Simulation summary

Ba₃PbO₄ (space group P4mm) by rev-vdW-DF2 → calculated energy gap 2.04 eV
LiFeO₃ (space group P1), substitutional ruthenium impurity at the iron site (RuFe) (site 2 of 2), 1 of 6 replaced by r²SCAN+rVV10 (remark: not the ground state; doubtful: it includes the strain energy of another functional's geometry) → energy of substitution 0.95 eV
InAl₂NAs₂ (space group P3m1), (11-20) face, slab thickness = 9.6 Å by LDA → calculated lowest direct bandgap 0.522 eV
RbVBr₃ (space group P6₃/mmc), (10-10) face, slab thickness = 6.3 Å by HSE → E_vac − E_VBM 4.62 eV
HP-LaPdSn, (10-10) face, slab thickness = 13.1 Å by HISS (remark: doubtful: it includes the strain energy of another functional's geometry) → γ_surf 1.14 J m⁻²
CaLaPTe (space group R3m), (11-20) surface, 19.5 Å film by LDA → calculated lowest direct bandgap 0.596 eV
InAu₂Bi (space group Pmmn), substitutional cadmium impurity at the indium site (CdIn), 1 of 8 replaced by r²SCAN+SOC → DOS near EF (about ±0.4 eV) 0.353 states/eV per atom
BeGeSb2 (space group I-42d) by GGA-PBEsol → calculated gap between the highest occupied and lowest unoccupied levels 0.000 eV
Y₂AgAl₈ (space group Cmmm), substitutional tin impurity at the aluminum site (SnAl) (site 2 of 3), 1 of 24 replaced by GGA-PBEsol → energy of substitution 0.17 eV
La₂YLuO₄Te₂ (space group Amm2) by r²SCAN+rVV10 → E_form -3.28 eV per atom
In₂AlGa₅P₆Sb₂ (space group Cm) by PET-OMAD-S (machine-learned potential) → E_form -0.23 eV per atom
KNaTl₂Br₄ (space group P2/m), substitutional cadmium impurity at the thallium site (CdTl) (site 1 of 2), 1 of 8 replaced by BLYP → net spin magnetisation per cell 1 μ_B, maximum atom-resolved spin moment 0.546 μ_B
Mo₅Cr₄ (space group I4/mmm), neutral chromium vacancy defect (VCr), supercell size: 27 atoms by GGA-PBEsol (remark: doubtful) → DOS near EF (about ±0.4 eV) 0.812 states/eV per atom
Pd3Cu2 (space group I4/mmm) by r²SCAN → volume per atom 13.6 Å³/atom
Y2Fe3Si (space group P63/mmc), (10-10) surface, 4.4 Å film by HSE → DOS near EF (about ±0.2 eV) 0.434 states/eV per atom, spin polarization P close to the Fermi level -19.92 %
Sc₆Ga₂N (space group Fm-3m) by AM05 → DOS near EF (about ±0.4 eV) 0.863 states/eV per atom
HfIrGe (space group Pnma), (100) surface, 9.7 Å film by HSE → calculated energy gap 0.00 eV; vs expt.: bulk HfIrGe (Pnma): band gap 0 eV (a metal, no gap)
Fr2RbSb (space group P63/mmc), Bi substituting for Sb, 1 in 8 by HSE → calculated largest energy gap near the Fermi level 0.262 eV, calculated gap between the highest occupied and lowest unoccupied levels 0.262 eV
V5Ge (space group Cmmm), (100) surface, 6.2 Å film by r²SCAN → ⟨dNN⟩ 2.527 Å, geometric slab thickness excluding atomic radii 4.191 Å, minimum interatomic distance 2.490 Å
Zr₆AuGa (space group Pm-3), neutral zirconium-on-gold antisite (ZrAu), supercell size: 32 atoms by HSE → DOS near EF (about ±0.4 eV) 0.822 states/eV per atom
Mg₂ZrRh₄Ge (space group P4/mmm), substitutional hafnium impurity at the zirconium site (HfZr), 1 of 4 replaced by GGA-PBEsol → DOS near EF (about ±0.4 eV) 0.291 states/eV per atom
ordered OsSi₀.₂₅Ge₀.₇₅ (space group R3) by GW (G₀W₀@PBEsol) → 50th-percentile optical transition energy 3.376 eV
Fe₃Si₄ (space group C2/m) by GGA-PBEsol → bulk modulus K 185 GPa
kesterite-type Cu₂ZnGeTe₄, substitutional indium impurity at the germanium site (InGe), 1 of 5 replaced by HSE (remark: doubtful) → calculated largest energy gap near the Fermi level 0.566 eV, calculated gap between the highest occupied and lowest unoccupied levels 0.000 eV